Calculated properties

[GW (G0W0@PBE)] InAlPAs (space group P3m1): calculated bandgap = 1.96 eV
[DFT-PBEsol] Ge7Sn (space group P3m1, no. 156): average volume per atom = 24.3 Å^3/atom
[DFT-PBEsol] Ca3AsBr3 (space group Pm-3m, no. 221), cell parameters taken from Ca3AsCl3: lowest optical phonon frequency at Γ (imaginary shown as negative) = 29.91 cm^-1, birefringence (n_e − n_o) = 0.000
[DFT-PBEsol] hafnium germanate (space group Pc, no. 7): average volume per atom = 10.3 Å^3/atom [measured: HfGeO4 (I41/a): volume = 10.34 Å³/atom (diffraction)]
[PET-OMat-S (machine-learned potential)] Sc2InBN4 (space group P2/m, no. 10): bulk modulus K = 97 GPa
[BLYP] Ga4NPAs2 (space group I-4, no. 82), (001) plane strained biaxially by +2%, remaining dimensions unchanged: calculated bandgap = 0.00 eV
[DFT-r2SCAN] In2GaPAs2 (space group Imm2) (remark: without LO-TO splitting): highest-frequency Γ mode without LO–TO splitting = 323 cm^-1
[DFT-r2SCAN] K5NaTe3 (space group P-62m) (remark: doubtful): hole effective mass (harmonic mean over directions) = 1.282 m_0
[AM05] NiAs-type chromium monoantimonide (space group P6_3/mmc, no. 194), initialized in the P63/mmc phase: magnetization M = 1.40 μB/atom
[DFT-PBE] rhombohedral silver bismuth diselenide (space group R-3m, no. 166), biaxially strained by +1.6% in the (10-10) plane: lattice constant a = 4.165 Å, lattice constant c = 20.16 Å, calculated density = 7.693 g/cm3, average nearest-neighbor distance = 2.892 Å, minimum distance from Se to its nearest neighbors = 2.861 Å, distance from Se to its farthest first-shell neighbor = 2.997 Å [measured: unstrained AgBiSe2 (P-3m1): density = 7.95 g/cm³ (300 K, X-ray density); unstrained AgBiSe2 (R-3m): a = 4.165, c = 19.793 Å (diffraction)]
[DFT-HSE06] GeSi3 (space group P-4m2, no. 115), biaxially strained by -3% in the (001) plane: calculated bandgap = 0.58 eV
[DFT-PBE] Ba2ScTaO6 (space group Amm2, no. 38): average volume per atom = 14.5 Å^3/atom
[PBE+D3(BJ)] TaWSe4 (space group Pmmn, no. 59), uniaxially strained by -1% along [001]: mean density of states in a window of roughly ±0.4 eV centred on E_F = 0.449 states/eV per atom, energy difference ΔE with respect to the unstrained lattice = 0.966 meV per atom, stress along the uniaxial loading direction (positive for tension) = -1.656 GPa
[optB86b-vdW+U] CdMn3Se4 (space group P3m1), +1.6% biaxial strain in the (0001) plane: magnetization M = 1.88 μB/atom
[DFT-PBEsol] Cs2InBiCl6 (space group P4/mmm, no. 123), under +4.5% shear between [110] and [001]: energy difference ΔE with respect to the unstrained lattice = 0.624 meV per atom, τ_shear = 0.150 GPa
[rigid-ion Morse (force field)] SnSi3O8 (space group C2/m, no. 12), under +4.5% shear between [100] and [010]: energy difference ΔE with respect to the unstrained lattice = 7.677 meV per atom, τ_shear = 5.983 GPa
[DFT-PBE] Y10MnCd3 (space group P6_3/mmc, no. 194): average volume per atom = 28.1 Å^3/atom
[BLYP] FeIr3Sn4 (space group R3), +2.4% biaxial strain in the (0001) plane (remark: not the ground state): calculated bandgap = 0.00 eV
[DFT-PBE] Ta4Nb3C7 (space group R-3m, no. 166), biaxially strained by +3% in the (0001) plane: mean density of states in a window of roughly ±0.4 eV centred on E_F = 0.338 states/eV per atom
[DFT-PBEsol] RbYCdN2 (space group P222, no. 16), (100) plane strained biaxially by +2.4%, remaining dimensions unchanged: energy difference ΔE with respect to the unstrained lattice = 7.594 meV per atom, half-trace of the in-plane stress tensor (compression negative) = 2.079 GPa
[SCAN] Fe6GaSn (space group P-6m2, no. 187), FM: mean density of states in a window of roughly ±0.2 eV centred on E_F = 0.582 states/eV per atom, DOS spin polarization near E_F = -25.17 %, max. atomic spin moment m_s = 2.515 Bohr magnetons
[DFT (LDA)] LaPTe3 (space group P2_1/m, no. 11): E_form = -0.71 eV per atom
[DFT-PBEsol] Mo3S5Se, 2D sheet: calculated bandgap = 1.75 eV
[PBE+D3(BJ)] WVS4 (space group P-6m2): magnetization M = 0.13 μB/atom